Relaxed structures from a DFT study of As on Se's site in Sb2Se3 (Pnma)

They can include metastable forms and reference structures, such as a clean host or a free molecule. Learned potentials proposed many of the starting structures, and made any amorphous part.

A periodic cell (AsSb24Se35, charge +4, atomic moments summing to 0.5 μB), relaxed in r2SCAN+rVV10:
60
Lattice="0 0 -11.609 0 -11.9659 0 -12.0115 0 0" pbc="T T T"
Sb -4.269 -8.998 -11.232
Sb -4.307 -1.062 -11.239
Sb -4.228 -5.027 -11.051
Se -10.576 -8.931 -11.018
Se -10.544 -0.99 -11.012
Se -10.482 -4.937 -10.919
Se -6.682 -9.015 -10.163
Se -6.798 -5.061 -10.243
Se -6.72 -1.046 -10.171
Sb -11.761 -10.936 -9.678
Sb -11.767 -6.941 -9.645
Sb -11.749 -2.961 -9.643
Se -3.473 -11.021 -9.434
Se -3.583 -7.002 -9.357
Se -3.611 -3.042 -9.365
Se -9.523 -10.931 -8.179
Se -9.569 -6.973 -8.057
Sb -5.626 -10.964 -7.973
Se -9.553 -2.925 -8.041
Sb -5.765 -6.996 -7.605
Sb -5.788 -2.99 -7.593
Se -0.748 -8.947 -7.352
Se -0.706 -4.925 -7.265
Se -0.762 -0.879 -7.292
Sb -10.34 -8.915 -6.466
Sb -10.328 -0.982 -6.458
Se -4.519 -9.004 -6.442
Se -4.49 -4.979 -6.401
Se -4.558 -0.97 -6.426
Sb -10.403 -4.942 -6.098
Sb -1.805 -6.905 -5.366
Sb -1.78 -2.88 -5.383
Se -7.487 -11.092 -5.221
Se -7.541 -7.054 -5.201
Se -7.543 -3.072 -5.167
Sb -1.272 -10.868 -5.068
Se -11.427 -6.951 -4.319
Se -11.401 -2.925 -4.332
Sb -6.272 -8.956 -3.798
Sb -6.369 -5.063 -3.818
Sb -6.263 -1.175 -3.752
As -9.386 -11.028 -3.727
Se -2.513 -8.987 -3.598
Se -2.545 -4.923 -3.552
Se -2.451 -0.834 -3.592
Se -8.655 -9.084 -2.428
Se -8.612 -0.987 -2.361
Se -8.59 -5.064 -2.27
Sb -0.353 -4.93 -2.1
Sb -0.375 -8.939 -1.879
Sb -0.343 -0.908 -1.851
Se -5.416 -7.082 -1.625
Se -5.451 -3.036 -1.59
Se -5.409 -11.009 -1.512
Se -1.547 -2.904 -0.653
Se -1.618 -10.898 -0.571
Se -1.538 -6.916 -0.637
Sb -7.714 -6.946 -0.412
Sb -7.77 -3.205 -0.409
Sb -7.694 -11.039 -0.256

A periodic cell (AsSb48Se71, charge -1), relaxed in r2SCAN+rVV10:
120
Lattice="0 11.9659 11.609 0 11.9659 -11.609 -12.0115 0 11.609" pbc="T T T"
Se -0.628 10.953 -7.265
Se -0.625 14.965 -7.262
Sb -1.754 8.966 -5.354
Sb -1.766 12.96 -5.373
Sb -6.367 10.961 -3.818
Se -2.557 10.954 -3.551
Se -2.556 14.965 -3.551
Se -2.542 6.966 -3.544
Se -8.536 10.963 -2.247
Sb -0.368 2.982 -1.975
Sb -0.359 10.983 -2.044
Sb -0.358 14.931 -2.046
Sb -0.382 6.961 -1.944
Sb -0.382 18.954 -1.946
Se -5.368 8.977 -1.483
Se -5.366 12.959 -1.49
Se -5.371 16.943 -1.483
Se -1.548 4.958 -0.605
Se -1.546 8.954 -0.613
Se -1.524 12.959 -0.645
Se -1.544 16.964 -0.613
Se -1.548 20.959 -0.604
Sb -7.751 8.967 -0.426
Sb -7.758 12.955 -0.442
Sb -4.251 6.99 0.441
Sb -4.258 10.971 0.438
Sb -4.26 14.958 0.435
Sb -4.25 18.941 0.441
Se -10.454 10.979 0.66
Se -6.643 6.984 1.489
Se -6.64 10.968 1.496
Se -6.643 14.952 1.495
Sb -11.605 12.963 2.057
Se -3.49 4.986 2.258
Se -3.485 8.972 2.255
Se -3.476 12.963 2.252
Se -3.484 16.952 2.253
Se -3.49 20.937 2.258
Se -9.442 8.942 3.565
Se -9.44 16.977 3.563
Se -9.5 12.958 3.669
Sb -5.667 4.99 3.822
Sb -5.661 8.975 3.817
Sb -5.647 12.965 3.819
Sb -5.658 16.953 3.817
Sb -5.669 20.938 3.819
Se -0.638 6.975 4.308
Se -0.647 10.964 4.306
Se -0.648 14.954 4.307
Se -0.637 18.942 4.309
Se -4.48 3.003 5.173
Se -4.476 6.977 5.176
Se -4.473 10.963 5.177
Se -4.472 14.959 5.177
Se -4.476 18.946 5.174
Se -4.48 22.919 5.171
Sb -10.239 7.001 5.302
Sb -10.239 18.917 5.301
Sb -10.337 11.059 5.584
Sb -10.333 14.858 5.584
Sb -1.744 12.96 6.244
Sb -1.752 4.985 6.255
Sb -1.733 8.971 6.265
Sb -1.733 16.948 6.265
Se -7.547 0.993 6.434
Se -7.551 4.981 6.44
Se -7.546 8.963 6.446
Se -7.527 12.959 6.44
Se -7.544 16.953 6.445
Se -7.551 20.934 6.439
Se -11.374 4.97 7.314
Se -11.392 8.95 7.335
Se -11.39 16.969 7.335
As -11.388 12.96 7.362
Sb -6.368 2.984 7.793
Sb -6.359 6.972 7.794
Sb -6.359 10.953 7.807
Sb -6.357 14.957 7.808
Sb -6.357 18.938 7.793
Se -2.542 6.987 8.064
Se -2.533 10.975 8.061
Se -2.534 14.943 8.061
Se -8.538 2.986 9.362
Se -8.53 6.971 9.364
Se -8.535 10.96 9.362
Se -8.534 14.956 9.361
Se -8.529 18.945 9.363
Sb -0.368 10.965 9.635
Se -5.368 8.971 10.12
Se -5.371 12.959 10.118
Se -5.369 16.949 10.121
Se -1.538 12.959 11.003
Sb -7.754 4.977 11.182
Sb -7.751 8.954 11.174
Sb -7.752 12.956 11.173
Sb -7.754 16.956 11.173
Sb -4.258 10.969 12.061
Sb -4.26 14.962 12.059
Se -10.492 6.99 12.208
Se -10.469 10.969 12.23
Se -10.468 14.951 12.229
Se -10.491 18.929 12.207
Se -10.454 2.977 12.268
Se -6.643 6.969 13.097
Se -6.647 10.968 13.106
Se -6.648 14.953 13.106
Sb -11.666 8.975 13.563
Sb -11.643 12.962 13.59
Sb -11.665 16.948 13.561
Sb -11.587 4.982 13.661
Sb -11.586 20.941 13.661
Se -3.476 12.963 13.87
Se -9.491 8.979 15.15
Se -9.491 16.94 15.15
Se -9.487 12.959 15.169
Sb -5.651 12.964 15.426
Sb -10.284 10.953 16.979
Sb -10.284 14.965 16.979
Se -11.373 8.983 18.923
Se -11.378 12.96 18.91

A periodic cell (AsSb48Se71, charge +1), relaxed in r2SCAN+rVV10:
120
Lattice="0 11.9659 11.609 0 11.9659 -11.609 -12.0115 0 11.609" pbc="T T T"
Se -0.647 10.99 -7.388
Se -0.737 15.058 -7.408
Sb -1.933 13.285 -5.729
Sb -1.63 9.058 -5.52
Sb -6.374 10.955 -3.828
Se -1.906 11.214 -3.704
Se -2.499 7.069 -3.571
Se -2.628 14.986 -3.611
Se -8.546 10.968 -2.269
Sb -0.404 14.8 -2.124
Sb -0.334 2.997 -2.049
Sb -0.356 6.999 -2.016
Sb -0.361 18.905 -1.922
Se -5.376 8.968 -1.51
Se -5.366 12.962 -1.515
Se -5.364 16.94 -1.504
Sb -0.046 10.896 -1.449
Se -1.512 5.018 -0.652
Se -1.54 16.9 -0.66
Se -1.559 8.938 -0.563
Se -1.525 12.89 -0.576
Se -1.555 20.949 -0.614
Sb -7.757 8.976 -0.465
Sb -7.743 12.954 -0.46
Sb -4.284 6.975 0.445
Sb -4.271 14.969 0.445
Sb -4.248 18.928 0.436
Sb -4.282 10.972 0.459
Se -10.476 10.978 0.606
Se -6.667 6.997 1.49
Se -6.672 10.969 1.49
Se -6.649 14.949 1.488
Sb -11.67 12.982 1.893
Se -3.503 4.999 2.247
Se -3.5 8.981 2.263
Se -3.494 12.96 2.262
Se -3.478 16.939 2.252
Se -3.48 20.919 2.257
Se -9.461 9 3.527
Se -9.511 12.996 3.489
Se -9.54 16.91 3.567
Sb -5.704 5.027 3.781
Sb -5.675 8.999 3.822
Sb -5.67 12.977 3.819
Sb -5.648 16.955 3.827
Sb -5.646 20.928 3.828
Se -0.66 6.988 4.322
Se -0.639 10.98 4.341
Se -0.643 14.976 4.294
Se -0.618 18.941 4.272
Se -4.546 3.024 5.146
Se -4.508 6.992 5.174
Se -4.493 10.982 5.193
Sb -10.319 14.961 5.161
Se -4.485 14.951 5.188
Se -4.463 18.93 5.193
Se -4.466 22.897 5.189
Sb -10.211 7.012 5.289
Sb -10.347 11 5.457
Sb -10.335 18.946 5.478
Sb -1.784 9.038 6.255
Sb -1.762 13.022 6.266
Sb -1.749 17.033 6.281
Se -7.548 0.982 6.419
Se -7.564 4.99 6.422
Sb -1.843 5.128 6.352
Se -7.561 8.98 6.429
Se -7.594 12.956 6.438
Se -7.571 16.933 6.433
Se -7.552 20.918 6.436
Se -11.266 8.939 7.169
Se -11.372 5.024 7.308
Se -11.451 16.937 7.335
As -11.908 12.563 7.43
Sb -6.386 2.984 7.788
Sb -6.379 6.976 7.774
Sb -6.374 10.971 7.776
Sb -6.398 14.94 7.787
Sb -6.379 18.922 7.799
Se -2.574 7.049 8.111
Se -2.535 10.996 8.061
Se -2.552 15.001 8.064
Se -8.544 2.989 9.346
Se -8.542 6.981 9.363
Se -8.534 10.962 9.372
Se -8.558 14.945 9.371
Se -8.55 18.929 9.357
Sb -0.367 10.962 9.652
Se -5.358 8.97 10.115
Se -5.37 12.956 10.129
Se -5.378 16.943 10.128
Se -1.538 12.983 10.956
Sb -7.745 4.985 11.162
Sb -7.732 8.954 11.169
Sb -7.753 12.958 11.173
Sb -7.768 16.943 11.176
Sb -4.262 10.948 12.059
Sb -4.279 14.952 12.052
Se -10.476 3.014 12.162
Se -10.504 14.911 12.206
Se -10.492 18.941 12.198
Se -10.437 6.994 12.313
Se -10.458 10.941 12.422
Se -6.642 6.964 13.088
Se -6.641 10.954 13.121
Se -6.651 14.949 13.119
Sb -11.708 4.998 13.443
Sb -11.666 16.94 13.513
Sb -11.648 20.953 13.616
Sb -11.684 13.046 13.722
Sb -11.694 8.904 13.798
Se -3.478 12.956 13.865
Se -9.49 16.926 15.09
Se -9.489 8.953 15.25
Se -9.482 12.967 15.198
Sb -5.658 12.934 15.416
Sb -10.26 15.01 16.944
Sb -10.276 10.981 17.047
Se -11.392 8.982 18.906
Se -11.386 12.992 18.922

A periodic cell (AsSb48Se71, charge +3), relaxed in r2SCAN+rVV10:
120
Lattice="0 11.9659 11.609 0 11.9659 -11.609 -12.0115 0 11.609" pbc="T T T"
Se -0.698 10.98 -7.367
Se -0.693 14.919 -7.384
Sb -1.734 8.976 -5.357
Sb -1.529 12.955 -5.147
Sb -6.311 10.956 -3.836
Se -2.518 7.007 -3.529
Se -2.561 10.995 -3.54
Se -2.568 14.915 -3.536
Se -8.514 10.996 -2.289
Sb -0.378 2.991 -1.98
Sb -0.342 6.997 -1.99
Sb -0.442 11.015 -1.968
Sb -0.445 14.877 -1.977
Sb -0.34 18.892 -1.99
Se -5.366 8.975 -1.491
Se -5.361 16.859 -1.473
Se -5.35 12.915 -1.424
Se -1.521 5.014 -0.597
Se -1.496 8.977 -0.581
Se -1.616 12.95 -0.558
Se -1.499 16.922 -0.586
Se -1.525 20.884 -0.603
Sb -7.792 9.025 -0.526
Sb -7.754 12.908 -0.389
Sb -4.275 10.91 0.402
Sb -4.277 14.928 0.407
Sb -4.205 6.976 0.532
Sb -4.212 18.868 0.539
Se -10.5 10.936 0.589
Se -6.701 6.939 1.416
Se -6.635 10.922 1.532
Se -6.631 14.906 1.549
Sb -11.699 12.952 1.929
Se -3.445 12.913 2.244
Se -3.536 4.934 2.266
Se -3.537 8.877 2.294
Se -3.537 16.961 2.294
Se -3.532 20.91 2.273
Se -9.471 12.944 3.439
Se -9.478 8.99 3.572
Sb -5.65 12.924 3.593
Se -9.463 16.904 3.578
Sb -5.685 4.919 3.948
Sb -5.694 20.929 3.944
Sb -5.708 8.912 3.978
Sb -5.707 16.925 3.979
Se -0.649 6.948 4.34
Se -0.673 10.959 4.345
Se -0.674 14.95 4.344
Se -0.658 18.95 4.345
Se -4.409 2.943 5.178
Se -4.451 6.891 5.235
Sb -10.324 10.945 5.175
Se -4.545 10.918 5.195
Se -4.54 14.909 5.186
Sb -10.329 14.953 5.184
Se -4.453 18.95 5.229
Se -4.413 22.908 5.168
Sb -10.32 6.965 5.446
Sb -10.313 18.948 5.443
Sb -1.737 4.969 6.258
Sb -1.762 8.967 6.253
Sb -1.761 12.961 6.266
Sb -1.765 16.951 6.261
Se -7.519 0.957 6.396
Se -7.528 4.889 6.44
Se -7.476 12.904 6.445
Se -7.522 20.954 6.433
Se -7.492 8.849 6.493
Se -7.487 16.977 6.484
Se -11.387 4.992 7.318
Se -11.374 9.026 7.308
Se -11.372 16.874 7.307
Sb -6.317 2.914 7.775
Sb -6.309 6.85 7.818
Sb -6.305 18.978 7.811
Sb -6.263 10.774 7.924
Sb -6.264 15.052 7.924
As -9.357 12.902 7.958
Se -2.513 6.928 8.075
Se -2.559 10.93 8.072
Se -2.562 14.971 8.077
Se -8.523 2.875 9.321
Se -8.596 10.97 9.285
Se -8.602 14.852 9.268
Se -8.527 18.987 9.346
Se -8.524 6.842 9.364
Sb -0.38 10.941 9.631
Se -5.436 8.941 10.028
Se -5.432 16.892 10.006
Se -5.378 12.918 10.127
Se -1.554 12.95 10.98
Sb -7.792 4.821 11.091
Sb -7.711 8.667 11.297
Sb -7.703 17.147 11.274
Sb -7.631 12.92 11.435
Sb -4.236 10.931 12.07
Sb -4.223 14.889 12.072
Se -10.5 2.994 12.206
Se -10.477 10.972 12.239
Se -10.477 14.933 12.233
Se -10.427 6.981 12.286
Se -10.428 18.925 12.277
Se -6.702 6.919 13.051
Se -6.664 10.915 13.09
Se -6.659 14.936 13.075
Sb -11.678 4.967 13.582
Sb -11.639 8.981 13.61
Sb -11.652 12.956 13.599
Sb -11.637 16.927 13.605
Sb -11.688 20.934 13.558
Se -3.487 12.92 13.847
Se -9.493 8.965 15.218
Se -9.496 12.955 15.179
Se -9.495 16.944 15.217
Sb -5.658 12.929 15.503
Sb -10.292 10.965 16.988
Sb -10.291 14.945 16.98
Se -11.383 8.948 18.922
Se -11.411 12.953 18.954

A periodic cell (AsSb48Se71, charge +2, atomic moments summing to 0.6 μB), relaxed in r2SCAN+rVV10:
120
Lattice="0 11.9659 11.609 0 11.9659 -11.609 -12.0115 0 11.609" pbc="T T T"
Se -0.707 11.009 -7.381
Se -0.618 14.92 -7.286
Sb -1.754 8.998 -5.37
Sb -1.518 12.964 -5.101
Sb -6.327 10.977 -3.871
Se -2.532 7.021 -3.553
Se -2.604 10.995 -3.533
Se -2.551 14.947 -3.542
Se -8.53 11.018 -2.308
Sb -0.389 3.009 -1.982
Sb -0.353 7.015 -1.993
Sb -0.449 11.053 -2.016
Sb -0.431 14.901 -1.958
Sb -0.335 18.927 -1.999
Se -5.385 8.986 -1.522
Se -5.356 12.942 -1.458
Se -5.339 16.895 -1.455
Se -1.545 5.031 -0.623
Sb -7.812 9.038 -0.557
Se -1.511 8.995 -0.606
Se -1.622 12.972 -0.576
Se -1.495 16.957 -0.592
Se -1.511 20.92 -0.618
Sb -7.753 12.948 -0.419
Sb -4.302 10.925 0.381
Sb -4.254 14.938 0.426
Sb -4.233 6.979 0.482
Sb -4.214 18.887 0.527
Se -10.496 10.978 0.6
Se -6.721 6.949 1.396
Se -6.655 10.926 1.499
Se -6.623 14.918 1.533
Sb -11.672 12.998 1.946
Se -3.517 4.97 2.244
Se -3.566 8.879 2.248
Se -3.44 12.901 2.239
Se -3.472 16.913 2.305
Se -3.503 20.947 2.269
Se -9.455 12.989 3.463
Se -9.449 17.026 3.49
Se -9.491 9.02 3.568
Sb -5.643 12.918 3.609
Sb -5.674 4.936 3.887
Sb -5.673 16.931 3.868
Sb -5.688 20.942 3.884
Sb -5.71 8.93 3.974
Se -0.649 6.977 4.309
Se -0.676 10.982 4.327
Se -0.673 14.968 4.316
Se -0.665 18.98 4.331
Se -4.408 2.977 5.157
Se -4.45 6.918 5.215
Se -4.523 10.925 5.166
Sb -10.335 10.976 5.166
Se -4.563 14.89 5.194
Se -4.472 18.958 5.186
Se -4.44 22.933 5.163
Sb -10.228 15.045 5.25
Sb -10.326 6.98 5.442
Sb -10.286 18.989 5.362
Sb -1.705 4.972 6.225
Sb -1.757 8.977 6.248
Sb -1.771 12.976 6.249
Sb -1.78 16.979 6.24
Se -7.529 1.002 6.393
Se -7.533 4.923 6.427
Se -7.526 16.975 6.437
Se -7.539 20.967 6.407
Se -7.512 8.877 6.486
Se -7.515 12.826 6.452
Se -11.398 5.009 7.292
Se -11.389 9.057 7.291
Se -11.338 16.903 7.278
As -9.59 13.157 7.669
Sb -6.334 2.952 7.788
Sb -6.322 6.881 7.795
Sb -6.321 15.02 7.83
Sb -6.353 18.972 7.795
Sb -6.315 10.786 8
Se -2.499 6.949 8.06
Se -2.549 10.954 8.06
Se -2.559 14.991 8.055
Se -8.69 14.841 9.184
Se -8.514 2.946 9.344
Se -8.557 18.992 9.332
Se -8.518 6.893 9.362
Se -8.547 10.841 9.416
Sb -0.367 10.974 9.613
Se -5.468 16.874 9.968
Se -5.359 8.899 10.116
Se -5.402 12.925 10.098
Se -1.552 12.972 10.975
Sb -7.755 4.925 11.142
Sb -7.729 8.815 11.232
Sb -7.726 12.841 11.272
Sb -7.702 17.133 11.276
Sb -4.241 10.934 12.045
Sb -4.273 14.918 12.069
Se -10.489 3.026 12.197
Se -10.472 7.008 12.237
Se -10.5 11.001 12.212
Se -10.495 14.965 12.231
Se -10.433 18.963 12.279
Se -6.638 6.927 13.103
Se -6.669 10.95 13.059
Se -6.684 14.949 13.068
Sb -11.673 5.004 13.57
Sb -11.672 9.005 13.572
Sb -11.66 12.987 13.603
Sb -11.649 16.963 13.602
Sb -11.696 20.971 13.555
Se -3.492 12.956 13.831
Se -9.504 9.005 15.166
Se -9.502 12.976 15.166
Se -9.501 16.973 15.206
Sb -5.649 12.969 15.468
Sb -10.3 10.984 16.972
Sb -10.299 14.966 16.973
Se -11.381 8.972 18.911
Se -11.412 12.977 18.929

A periodic cell (AsSb48Se71, charge +5), relaxed in r2SCAN+rVV10:
120
Lattice="0 11.9659 11.609 0 11.9659 -11.609 -12.0115 0 11.609" pbc="T T T"
Se -0.695 11.054 -7.211
Se -0.694 14.839 -7.205
Sb -2.216 12.96 -5.567
Sb -1.731 9.014 -5.309
Sb -6.332 10.977 -3.826
Se -2.369 11.097 -3.591
Se -2.362 14.809 -3.595
Se -2.529 6.995 -3.514
Se -8.525 11.012 -2.277
Sb -0.372 2.982 -1.976
Sb -0.327 7.003 -2.048
Sb -0.329 18.891 -2.045
Sb -0.246 11.025 -1.773
Sb -0.236 14.874 -1.756
Se -5.363 8.999 -1.47
Se -5.364 16.887 -1.463
Se -5.347 12.941 -1.437
Se -1.517 9.052 -0.671
Se -1.522 16.853 -0.677
Se -1.511 5.016 -0.6
Se -1.507 20.875 -0.596
Sb -7.796 9.062 -0.53
Se -1.573 12.952 -0.518
Sb -7.732 12.937 -0.372
Sb -4.277 10.934 0.413
Sb -4.279 14.956 0.418
Sb -4.21 7.01 0.549
Se -10.485 10.959 0.589
Sb -4.21 18.889 0.559
Se -6.689 6.964 1.464
Se -6.632 10.953 1.548
Se -6.634 14.931 1.554
Sb -11.699 12.95 1.892
Se -3.512 4.966 2.272
Se -3.532 8.917 2.3
Se -3.437 12.941 2.259
Se -3.533 16.969 2.302
Se -3.509 20.928 2.278
Se -9.473 12.949 3.453
Se -9.513 9.04 3.59
Sb -5.652 12.948 3.585
Se -9.515 16.859 3.588
Sb -5.668 5 3.895
Sb -5.676 20.89 3.898
Sb -5.708 8.957 3.998
Sb -5.709 16.926 3.998
Se -0.644 6.943 4.33
Se -0.662 10.951 4.338
Se -0.662 14.954 4.337
Se -0.646 18.954 4.341
Se -4.49 2.95 5.174
Se -4.45 6.935 5.24
Sb -10.249 10.96 5.21
Se -4.543 10.958 5.218
Sb -10.247 14.949 5.222
Se -4.542 14.924 5.214
Se -4.455 18.951 5.24
Se -4.487 22.937 5.169
Sb -10.327 6.979 5.486
Sb -10.324 18.93 5.473
Sb -1.727 4.929 6.292
Sb -1.766 8.932 6.258
Sb -1.766 12.958 6.299
Sb -1.769 16.961 6.263
Se -7.543 0.978 6.419
Se -7.536 4.915 6.435
Se -7.532 20.967 6.432
Se -7.489 8.885 6.5
Se -7.456 12.933 6.469
Se -7.485 16.995 6.498
Se -11.388 5 7.329
Se -11.351 8.992 7.325
Se -11.344 16.909 7.315
Sb -6.337 2.94 7.793
Sb -6.32 6.861 7.814
Sb -6.317 19.013 7.811
Sb -6.229 10.791 7.912
Sb -6.224 15.086 7.917
As -9.324 12.932 7.981
Se -2.528 6.937 8.092
Se -2.551 10.923 8.077
Se -2.562 14.974 8.088
Se -8.536 2.899 9.332
Se -8.573 11.008 9.29
Se -8.572 14.865 9.279
Se -8.527 6.88 9.378
Se -8.531 19.007 9.37
Sb -0.374 10.94 9.634
Se -5.422 8.961 10.047
Se -5.421 16.915 10.035
Se -5.365 12.943 10.155
Se -1.552 12.946 10.995
Sb -7.8 4.846 11.078
Sb -7.684 8.7 11.312
Sb -7.682 17.183 11.303
Sb -7.628 12.94 11.442
Sb -4.228 10.959 12.061
Sb -4.224 14.924 12.06
Se -10.487 2.973 12.196
Se -10.458 6.939 12.323
Se -10.499 10.957 12.283
Se -10.499 14.95 12.281
Se -10.46 18.961 12.319
Se -6.69 6.947 13.077
Se -6.653 10.933 13.098
Se -6.651 14.958 13.093
Sb -11.729 4.955 13.502
Sb -11.721 20.948 13.511
Sb -11.667 8.947 13.711
Sb -11.685 12.953 13.666
Sb -11.669 16.966 13.716
Se -3.524 12.944 13.86
Se -9.489 8.965 15.208
Se -9.482 12.955 15.179
Se -9.495 16.937 15.214
Sb -5.739 12.944 15.445
Sb -10.283 10.962 16.988
Sb -10.28 14.934 16.981
Se -11.382 8.942 18.929
Se -11.402 12.945 18.954

A periodic cell (AsSb48Se71, charge +4, atomic moments summing to 0.5 μB), relaxed in r2SCAN+rVV10:
120
Lattice="0 11.9659 11.609 0 11.9659 -11.609 -12.0115 0 11.609" pbc="T T T"
Se -0.69 10.973 -7.391
Se -0.683 14.935 -7.394
Sb -1.73 8.981 -5.349
Sb -1.889 12.954 -5.29
Sb -6.323 10.986 -3.814
Se -2.525 7.018 -3.532
Se -2.516 11.013 -3.513
Se -2.513 14.904 -3.517
Se -8.529 11.025 -2.28
Sb -0.387 2.995 -1.968
Sb -0.333 7.005 -2.025
Sb -0.338 18.9 -2.031
Sb -0.366 11.015 -1.86
Sb -0.369 14.896 -1.86
Se -5.373 9.001 -1.479
Se -5.377 16.884 -1.472
Se -5.355 12.946 -1.411
Se -1.526 5.037 -0.607
Se -1.507 9.029 -0.617
Se -1.514 16.883 -0.62
Se -1.53 20.87 -0.61
Sb -7.802 9.061 -0.526
Se -1.604 12.955 -0.519
Sb -7.753 12.939 -0.377
Sb -4.29 10.935 0.419
Sb -4.289 14.963 0.427
Sb -4.226 6.999 0.548
Se -10.517 10.94 0.585
Sb -4.233 18.905 0.551
Se -6.716 6.959 1.434
Se -6.646 10.953 1.548
Se -6.648 14.935 1.553
Sb -11.729 12.955 1.911
Se -3.536 4.959 2.269
Se -3.544 8.901 2.3
Se -3.453 12.939 2.258
Se -3.545 16.994 2.299
Se -3.541 20.939 2.27
Se -9.465 12.952 3.394
Se -9.491 8.996 3.562
Sb -5.667 12.958 3.589
Se -9.484 16.909 3.562
Sb -5.686 4.95 3.937
Sb -5.693 20.95 3.942
Sb -5.723 8.945 3.989
Sb -5.722 16.953 3.987
Se -0.658 6.957 4.344
Se -0.678 10.962 4.353
Se -0.678 14.95 4.355
Se -0.661 18.955 4.354
Sb -10.302 10.953 5.133
Sb -10.298 14.956 5.137
Se -4.433 2.948 5.177
Se -4.457 6.919 5.232
Se -4.559 10.951 5.201
Se -4.556 14.94 5.199
Se -4.461 18.976 5.234
Se -4.436 22.95 5.18
Sb -10.329 6.972 5.476
Sb -10.33 18.947 5.469
Sb -1.726 4.967 6.258
Sb -1.776 8.969 6.256
Sb -1.773 12.958 6.284
Sb -1.775 16.948 6.263
Se -7.534 0.979 6.412
Se -7.534 4.9 6.442
Se -7.493 12.924 6.442
Se -7.534 20.992 6.439
Se -7.498 8.874 6.488
Se -7.489 17.013 6.485
Se -11.399 5 7.339
Se -11.364 9.029 7.306
Se -11.362 16.881 7.302
Sb -6.322 2.934 7.793
Sb -6.316 6.865 7.813
Sb -6.314 19.019 7.814
Sb -6.263 10.798 7.909
Sb -6.263 15.082 7.918
As -9.356 12.931 7.952
Se -2.525 6.929 8.068
Se -2.571 10.929 8.078
Se -2.571 14.976 8.082
Se -8.528 2.897 9.328
Se -8.61 11.001 9.272
Se -8.615 14.87 9.26
Se -8.538 19.023 9.35
Se -8.537 6.865 9.358
Sb -0.39 10.945 9.637
Se -5.447 8.966 10.024
Se -5.445 16.914 10.002
Se -5.395 12.944 10.131
Se -1.564 12.953 10.992
Sb -7.808 4.852 11.084
Sb -7.721 8.698 11.289
Sb -7.715 17.181 11.273
Sb -7.652 12.937 11.426
Sb -4.241 10.967 12.061
Sb -4.235 14.916 12.067
Se -10.515 2.999 12.196
Se -10.439 6.992 12.287
Se -10.498 10.977 12.257
Se -10.498 14.937 12.256
Se -10.446 18.92 12.281
Se -6.718 6.959 13.059
Se -6.671 10.938 13.076
Se -6.67 14.953 13.068
Sb -11.713 20.939 13.543
Sb -11.706 4.972 13.551
Sb -11.641 8.972 13.648
Sb -11.675 12.957 13.635
Sb -11.641 16.943 13.649
Se -3.516 12.946 13.849
Se -9.499 8.975 15.226
Se -9.502 12.958 15.195
Se -9.5 16.938 15.23
Sb -5.697 12.951 15.496
Sb -10.298 10.973 16.997
Sb -10.297 14.941 16.997
Se -11.399 8.947 18.941
Se -11.421 12.955 18.968

A periodic cell (AsSb24Se35, charge +3), relaxed in r2SCAN+rVV10:
60
Lattice="0 0 -11.609 0 -11.9659 0 -12.0115 0 0" pbc="T T T"
Sb -4.306 -1.193 -11.258
Sb -4.271 -9.118 -11.191
Sb -4.246 -5.121 -11.065
Se -10.509 -8.855 -10.991
Se -10.525 -4.829 -10.973
Se -10.518 -0.878 -10.966
Se -6.732 -5.197 -10.169
Se -6.658 -9.086 -10.109
Se -6.677 -1.12 -10.122
Sb -11.724 -10.835 -9.638
Sb -11.647 -6.811 -9.558
Sb -11.776 -2.867 -9.65
Se -3.481 -11.09 -9.394
Se -3.562 -3.16 -9.371
Se -3.462 -7.124 -9.335
Se -9.505 -10.842 -8.092
Se -9.473 -6.765 -8.115
Se -9.56 -2.801 -8.051
Sb -5.712 -11.068 -8.046
Sb -5.665 -7.048 -7.802
Sb -5.754 -3.084 -7.613
Se -0.655 -4.861 -7.308
Se -0.779 -0.805 -7.34
Se -0.593 -8.978 -7.079
Se -4.623 -9.119 -6.417
Se -4.479 -5.069 -6.409
Se -4.598 -1.047 -6.432
Sb -10.385 -0.869 -6.443
Sb -10.127 -8.881 -6.161
Sb -10.308 -4.89 -6.227
Sb -2.262 -10.656 -5.605
Sb -1.719 -6.832 -5.318
Sb -1.767 -2.79 -5.317
Se -7.612 -11.234 -5.16
Se -7.55 -7.126 -5.184
Se -7.536 -3.158 -5.172
Se -11.335 -6.86 -4.287
Se -11.387 -2.853 -4.302
As -9.735 -10.868 -4.051
Sb -6.331 -5.151 -3.874
Sb -6.381 -9.053 -3.734
Sb -6.345 -1.246 -3.686
Se -2.432 -8.912 -3.603
Se -2.381 -0.704 -3.631
Se -2.526 -4.842 -3.529
Se -8.748 -9.231 -2.424
Se -8.546 -5.084 -2.262
Se -8.56 -1.19 -2.208
Sb -0.306 -4.844 -2.089
Sb -0.267 -0.801 -1.927
Sb -0.232 -8.887 -1.769
Se -5.45 -7.207 -1.637
Se -5.409 -11.109 -1.511
Se -5.372 -3.149 -1.478
Se -1.522 -6.897 -0.695
Se -1.5 -2.756 -0.702
Se -1.566 -10.822 -0.556
Sb -7.812 -3.147 -0.482
Sb -7.757 -11.177 -0.358
Sb -7.713 -6.951 -0.388
